First-principles data

zincblende boron phosphide in F-43m; MS1; volume 11.7 Å³/atom; vs experiment: volume = 11.68 Å³/atom (diffraction)
SrB2Se4 in Cccm; PBEsol; volume 21.9 Å³/atom